Task: estimate the GGA-PBEsol result for LiBiTi2O6 [R3].
Answer: average volume per atom 11.3 Å³ per atom

Q: What does GGA-PBE give for Tl2InGaSe4 [I-42m]?
A: The average volume per atom is 28.8 Å³ per atom.

Task: estimate the SCAN result for CsRbCaZnBr6 [F-43m].
Answer: average volume per atom 32.6 Å³ per atom

Q: What does GGA-PBE give for Ca6AuMg [C2/m]?
A: The average volume per atom is 34.8 Å³ per atom.

Task: estimate the GGA-PBEsol result for GaAlN2 [R-3m].
Answer: average volume per atom 8.8 Å³ per atom

Experimentally, HgI2 (P42/nmc) has a volume of 39.46 Å³/atom (diffraction).
Task: estimate the PBE+D3(BJ) result for α-mercuric iodide [P4_2/nmc].
Answer: average volume per atom 40.4 Å³ per atom

Q: What does GFN1-xTB (tight binding) give for AlIn2GaN4 [Pm]?
A: The average volume per atom is 14.9 Å³ per atom.

Task: estimate the PET-OMAD-S (machine-learned potential) result for TiNb4AlC2 [P-6m2].
Answer: average volume per atom 14.5 Å³ per atom

Q: What does GFN1-xTB (tight binding) give for Al2PAs [R3m]?
A: The average volume per atom is 21.5 Å³ per atom.

Q: What does GGA-PBE give for SnGe [I-4m2]?
A: The average volume per atom is 23.8 Å³ per atom.

Experimentally, Pd (Fm-3m) has a volume of 14.75 Å³/atom (diffraction).
Task: estimate the GGA-PBE result for palladium (Pd).
Answer: average volume per atom 15.3 Å³ per atom

Q: What does GGA-PBEsol give for Pd3PtHg2Te6 [C2/m]?
A: The average volume per atom is 24.0 Å³ per atom.

Task: estimate the GGA-PBEsol result for BiSbTe4 [C2/m].
Answer: average volume per atom 31.4 Å³ per atom

Q: What does GGA-PBE give for Ba2SrTi3O9 [Cmmm]?
A: The average volume per atom is 12.8 Å³ per atom.

Task: estimate the GGA-PBEsol result for SnSSe [Imma].
Answer: average volume per atom 24.7 Å³ per atom

Task: estimate the PET-MAD-S 1.6+D3(BJ) (machine-learned potential) result for WMoSe4 [Pmmn].
Answer: average volume per atom 20.8 Å³ per atom

Experimentally, Cs2SnCl6 (Fm-3m) has a volume of 30.78 Å³/atom (diffraction).
Q: What does GGA-PBEsol give for vacancy-ordered double perovskite cesium hexachlorostannate?
A: The average volume per atom is 30.8 Å³ per atom.

Task: estimate the GGA-PBE result for B2NAs [P3m1].
Answer: average volume per atom 9.9 Å³ per atom

Q: What does r²SCAN give for PbGe3 [Cmcm]?
A: The average volume per atom is 27.2 Å³ per atom.

Task: estimate the MACE-MPA-0 (machine-learned potential) result for Ti2RuCN2 [Imm2].
Answer: average volume per atom 9.3 Å³ per atom

Q: What does GGA-PBE give for MoSiC2 [P3m1]?
A: The average volume per atom is 11.7 Å³ per atom.

Q: What does MACE-MPA-0 (machine-learned potential) give for AuCuSn2 [P-3m1]?
A: The average volume per atom is 21.5 Å³ per atom.

Task: estimate the SevenNet-0 (machine-learned potential) result for LaCoSi [P4/nmm].
Answer: average volume per atom 20.1 Å³ per atom

Q: What does PET-OMAD-S (machine-learned potential) give for SnSi7 [P-43m]?
A: The average volume per atom is 21.6 Å³ per atom.

Q: What does GGA-PBE give for BaSrZnTeO6 [F-43m]?
A: The average volume per atom is 14.1 Å³ per atom.

Q: What does DFT-LDA give for WMoSi4 [Cmmm]?
A: The average volume per atom is 13.1 Å³ per atom.

In the lab, BaCl2 (Fm-3m) shows a volume of 32.95 Å³/atom (diffraction).
Task: estimate the DFT-LDA result for fluorite-type barium chloride.
Answer: average volume per atom 30.3 Å³ per atom

Task: estimate the r²SCAN result for PbCdSSe [P6_3mc].
Answer: average volume per atom 28.8 Å³ per atom

Q: What does GGA-PBE give for TiWAl4 [Amm2]?
A: The average volume per atom is 15.5 Å³ per atom.

Experiment gives HgSe (F-43m) a volume of 28.15 Å³/atom (diffraction).
Task: estimate the GGA-PBE result for zincblende mercury selenide [F-43m].
Answer: average volume per atom 31.1 Å³ per atom

Task: estimate the PET-OMAD-S (machine-learned potential) result for GeSn5N8 [Pm].
Answer: average volume per atom 15.5 Å³ per atom

Task: estimate the PET-MAD-S 1.6+D3(BJ) (machine-learned potential) result for gallium antimonide (GaSb).
Answer: average volume per atom 28.4 Å³ per atom